First-principles data

## tetragonal ZrHfO4 (I4_1/a), neutral Zr-site vacancy, simulation box of 24 atoms
LDA results
theoretical largest gap near EF: 3.533 eV
theoretical E_LUMO − E_HOMO: 0.000 eV

## trigonal Cd7MgSSe7 (P3m1), neutral Se-site vacancy (site 4 of 7), simulation box of 48 atoms
PBEsol results
theoretical largest gap near EF: 0.928 eV
theoretical E_LUMO − E_HOMO: 0.928 eV

## monoclinic LiNa3Cs2As2 (Pm)
r2SCAN+D4 results
theoretical largest gap near EF: 0.704 eV
theoretical E_LUMO − E_HOMO: 0.704 eV

## Sc4Al3N7 (C2/m), Cd substituting for Al (site 1 of 2), 1 in 9
HSE06 results
theoretical largest gap near EF: 1.913 eV
theoretical E_LUMO − E_HOMO: 0.000 eV

## trigonal TiSi2C3 (P3m1), neutral H in an interstitial position, simulation box of 54 atoms
TASK results
theoretical largest gap near EF: 1.696 eV
theoretical E_LUMO − E_HOMO: 0.000 eV

## Ba4SrTe5 (R-3m)
r²SCAN results
theoretical largest gap near EF: 1.994 eV
theoretical E_LUMO − E_HOMO: 1.994 eV

## rhombohedral TlNa2SbI6 (R3), Na-site Ag (site 1 of 2), 1/8 substitution
r²SCAN results
theoretical largest gap near EF: 2.154 eV
theoretical E_LUMO − E_HOMO: 2.154 eV

## Nb2Se9 (C2/c), neutral Se vacancy (site 2 of 5), 44-atom cell
M08-HX results
theoretical largest gap near EF: 2.900 eV
theoretical E_LUMO − E_HOMO: 2.900 eV

## InSiTe3, Si-site Ga in a sheet, 1/6 substitution
HISS results
theoretical largest gap near EF: 1.412 eV
total magnetic moment per cell: 1 μB
maximum atom-resolved spin moment: 0.124 μB

## monoclinic Ga7InP2As6 (Cm), As-site Sb (site 3 of 6), 1/12 substitution
M06-SX results
theoretical largest gap near EF: 1.213 eV
theoretical E_LUMO − E_HOMO: 1.213 eV

## GaAl3As4 (P3m1)
r2SCAN+D3(BJ)-ATM results
theoretical largest gap near EF: 1.511 eV
theoretical E_LUMO − E_HOMO: 1.511 eV
experimental value: Ga0.25Al0.75As (alloy, F-43m): band gap 2.0 eV (300 K, indirect, Schottky barrier photoresponse)

## tetragonal Zn2CdMgSe4 (I-42m), Se-site S, 1/16 substitution
GW (G0W0@PBEsol) results
theoretical largest gap near EF: 2.107 eV
theoretical E_LUMO − E_HOMO: 2.107 eV

## fergusonite LuNbO4 (C2/c)
SCAN+rVV10 results
theoretical largest gap near EF: 4.123 eV
theoretical E_LUMO − E_HOMO: 4.123 eV

## monoclinic InNaK2P2 (C2/c), neutral H in an interstitial position, simulation box of 24 atoms
HSE06 results
theoretical largest gap near EF: 1.717 eV
theoretical E_LUMO − E_HOMO: 0.000 eV

## monoclinic AlY4SiNO8 (P2_1/c)
MVS results
theoretical largest gap near EF: 4.687 eV
theoretical E_LUMO − E_HOMO: 4.687 eV
experimental value: band gap 4.56 eV (powder, 295 K, diffuse reflectance)

## zircon-type ZrSiO4, Zr-site Sb, 1/8 substitution
TM results
theoretical largest gap near EF: 2.349 eV
theoretical E_LUMO − E_HOMO: 0.314 eV
experimental value: undoped ZrSiO4 (I41/amd): band gap 7.1 eV (estimate from synchrotron-excited luminescence spectra)